Computed values

* V3CrRh20 (Fmm2): PBEsol mean density of states in a window of roughly ±0.4 eV centred on EF 1.119 states/eV per atom, highest Gamma-point phonon wavenumber of the calculated cell 271.9 cm^-1, mixing energy relative to CrRh5 and VRh5 in the P-62m structure -1.645 meV per atom
* (1 1 0)-oriented gallium niobate surface (I4_1md), 4.6 Å film: HSE06 average nearest-neighbor distance 1.842 Å, separation of the film's two opposite outermost atomic planes 4.271 Å, smallest interatomic separation 1.817 Å
* SrAg5 (F-43m), neutral Ag vacancy (6-fold site), 24-atom cell: r2SCAN average outward displacement of the defect's nearest neighbors -0.002 Å, greatest distance moved by any host atom 0.122 Å
* SrNi2Ga2 (Cmme), Pd substituting for Ni (5-fold site), 1 in 12: r2SCAN+rVV10 substitutional energy -1.0 eV
* Na2InGaS4 (I-4): HSE06 harmonic mean of the directional hole effective masses 0.714 m₀
* Y2Zn6Ge3 (P-62m): SG4 calculated band gap Eg 0.0 eV
* La2FeMoCu2Al10 (C2): MGGAC mean density of states in a window of roughly ±0.4 eV centred on EF 0.402 states/eV per atom, spin polarization near the Fermi level -8.70 %
* TiPt3S8 (P-3m1), Bi substituting for Pt (site 1 of 2), 1 in 12: PET-OMat-S+D3(BJ) (machine-learned potential) (remark: doubtful: it relaxed to a cell whose proportions differ from the given one's by over 8%) substitutional energy 1.7 eV
* Y3Zn2Al7 (R-3m), neutral Zn antisite on the Al site (6-fold site), 48-atom cell, from the pure elements: PBEsol formation energy 0.0 eV
* (1 1 0)-oriented CrCo5Ga4 surface (P4/mmm), 8.0 Å film: PBEsol average nearest-neighbor distance 2.400 Å, separation of the film's two opposite outermost atomic planes 6.457 Å, smallest interatomic separation 2.289 Å
* (1 1 0)-oriented Sc2ZnAl surface (P4/mmm), 7.0 Å film: r2SCAN calculated band gap Eg 0.0 eV
* BaRuP (P4/nmm): r2SCAN formation energy from the elements -1.0 eV/atom
* (11-20)-oriented MgZn4S3Te2 surface (R3m), 6.0 Å film: r2SCAN E_vac − E_VBM 5.9 eV
* wolframite-type magnesium tungsten oxide, Mn substituting for W, 1 in 4: r2SCAN calculated largest spacing between adjacent energy levels near the Fermi level 0.829 eV, calculated energy separation between the highest filled and lowest empty states 0.412 eV [experiment: MgWO4 (P2/c): optical gap = 4.17 eV (at an unstated temperature, by ultraviolet–visible spectroscopy, on a sample made by solid-state reaction)]
* (11-20)-oriented Ti4SnBiN2 surface (P-6m2), 6.4 Å film: HSE12 calculated band gap Eg 0.0 eV
* (0 0 1)-oriented titanium diselenide surface (Fd-3m), 7.5 Å film: HISS E_vac − E_VBM 6.1 eV